First-principles data

According to HSE06@PBE, Ga2PCl (space group P-6m2) has a calculated bandgap of 1.5 eV.
At the DFT-HSE06 level, Lu2Si2O7 (lutetium disilicate) (space group Fd-3m, #227) shows a calculated bandgap of 7.0 eV. Measurements on Lu2Si2O7 (C2/m) find an optical gap of 7.15 eV (10 K, exciton peak in synchrotron VUV luminescence excitation).
At the DFT-PBEsol level, GeSi2C3 (space group P3m1, #156) shows a calculated bandgap of 1.2 eV.
According to PW91, Cs2PbSnICl5 (space group Pmmm, #47) has a calculated bandgap of 1.2 eV.
At the DFT (LDA) level, SnSSe (space group Cm, #8) (Cm configuration, 50% heteroatomic pairs) shows a calculated bandgap of 0.6 eV. In the lab, SnSSe (alloy, P-3m1) shows a band gap of 1.59 eV (nanostructure, diffuse reflectance).
According to WC, AlAs (aluminium arsenide) (space group Cmcm, #63) has a calculated bandgap of 0.0 eV. As measured, AlAs (F-43m) has a band gap of 2.16 eV (298 K).
According to HSE06@PBE, GeSi2N4 (space group P21/m, #11) (+1.5% (001) biaxial strain) has a calculated bandgap of 5.0 eV.
According to r²SCANh, Sc2InGaO6 (space group P-3m1, #164) (uniaxially strained by +0.75% along [0001]) has a calculated bandgap of 3.3 eV.
At the DFT-PBEsol level, Cd2STe (space group P4/mmm, #123) shows a calculated bandgap of 0.0 eV.
According to GW (G₀W₀@PBE), Na2LiF3 (space group P-3m1, #164) (-1% (0001) biaxial strain) has a calculated bandgap of 10.9 eV.
At the PBE+D3(BJ) level, Ga4TeSe2S (space group P3m1, #156) (uniaxially strained by +0.5% along [11-20]) shows a calculated bandgap of 0.3 eV.
According to HSE06@PBE, Ge3N4 (trigermanium tetranitride) (space group P31c, #159) has a calculated bandgap of 3.7 eV.
According to DFT-PBEsol, ZrVTa2Ti2C6 (space group P3m1) (-1% biaxial strain in the (0001) plane) has a calculated bandgap of 0.0 eV.
At the DFT-PBE level, CaMgRb2F6 (space group Fm-3m, #225) (ε = +1% along [001], all other strain components zero) shows a calculated bandgap of 6.7 eV.
At the DFT-PBE level, AlB2-type titanium diboride (space group P6/mmm, #191) (at a pressure of 4 GPa) shows a calculated bandgap of 0.0 eV. In the lab, TiB2 (P6/mmm) at ambient pressure shows a band gap of 0 eV (a metal, no gap).
At the BLYP level, Al5N2P2As (space group I-4m2, #119) shows a calculated bandgap of 0.0 eV.